{"formula": "CsZnP", "sg": "P-6m2", "case": "-2.4% uniaxial strain along [1-100]", "xc": "mTASK", "computed band gap [eV]": 1.79}
{"formula": "C1 Te2", "sg": "No. 60", "case": "biaxially strained by +1.6% in the (001) plane", "xc": "LDA", "computed band gap [eV]": 1.18}
{"formula": "Ga5 In3 S3 Se5", "sg": "No. 156", "case": "at a pressure of 2 GPa", "xc": "HSE06+D3", "computed band gap [eV]": 1.67}
{"formula": "pyrite-type LiO2", "case": "at a pressure of 10 GPa", "xc": "PBEsol", "computed band gap [eV]": 0.00}
{"formula": "Ca3 Hf2 Se7", "sg": "No. 139", "xc": "HSE06", "computed band gap [eV]": 0.50}
{"formula": "C1 Pb5 Si4", "sg": "No. 44", "case": "using the Sn5Si4C cell parameters", "xc": "r²SCAN", "computed band gap [eV]": 0.00}
{"formula": "Al2 Cu2 Ir1 Ru1", "sg": "No. 42", "xc": "vdW-DF", "computed band gap [eV]": 0.00}
{"formula": "Pt2CuAl4", "sg": "C2/m", "case": "on the lattice of Ni2CuAl4", "xc": "HSE06", "computed band gap [eV]": 0.00}
{"formula": "La4IrRh3Au2", "sg": "Cm", "case": "+2.25% uniaxial strain along [100]", "xc": "r2SCAN+SOC", "computed band gap [eV]": 0.00}
{"formula": "Co4 Mn3 Pd1", "sg": "No. 115", "xc": "rev-vdW-DF2", "computed band gap [eV]": 0.00}
{"formula": "Na1 O9 Sr3 Ta2", "sg": "No. 164", "xc": "HSE06", "computed band gap [eV]": 0.00}
{"formula": "Ba1 Ga2 Sr1", "sg": "No. 11", "xc": "PBEsol", "computed band gap [eV]": 0.00}
{"formula": "Al1 Mn1 Pd2", "sg": "No. 139", "xc": "PBEsol", "computed band gap [eV]": 0.00}
{"formula": "K1 Sb1 Sn1", "sg": "No. 186", "xc": "LDA", "computed band gap [eV]": 0.22, "observed": "optical gap 0.54 eV (from a Tauc plot for an indirect gap, at an unstated temperature, by diffuse reflectance)"}
{"formula": "Ca2Au5Al2", "sg": "P4/mmm", "case": "-1% biaxial strain in the (100) plane", "xc": "r²SCAN", "computed band gap [eV]": 0.00}
{"formula": "Cr2GaC MAX phase", "xc": "TM", "computed band gap [eV]": 0.00, "observed": "band gap 0 eV (Cr2AlC type, a metal, no gap)"}
{"formula": "Al2 As3 Ga2 P1", "sg": "No. 156", "case": "+2% uniaxial deformation along [0001], cell otherwise fixed", "xc": "LC-ωPBE", "computed band gap [eV]": 6.10}
{"formula": "La5 Pb3 Zn1", "sg": "No. 193", "case": "+1.6% biaxial strain parallel to (0001), zero out-of-plane strain", "xc": "HSE06", "computed band gap [eV]": 0.00}
{"formula": "B3 C1 Ni8", "sg": "No. 89", "case": "biaxially strained by -1.2% in the (110) plane", "xc": "HISS", "computed band gap [eV]": 0.00}
{"formula": "Gd3O", "sg": "P6322", "xc": "r²SCAN", "computed band gap [eV]": 0.00}
{"formula": "Bi1 In1 Ni3 Pd1", "sg": "No. 187", "xc": "LDA", "computed band gap [eV]": 0.00}
{"formula": "Al2Se3", "sg": "Pna21", "xc": "HSE06", "computed band gap [eV]": 1.87, "observed": "Al2Se3 (defect wurtzite, P63mc): band gap 3.1 eV (300 K)"}
{"formula": "Co8 Mo1 Ta1 W2", "sg": "No. 156", "xc": "vdW-DF-cx", "computed band gap [eV]": 0.00}
{"formula": "Ir5CoAl4", "sg": "P4/mmm", "xc": "r²SCAN", "computed band gap [eV]": 0.00}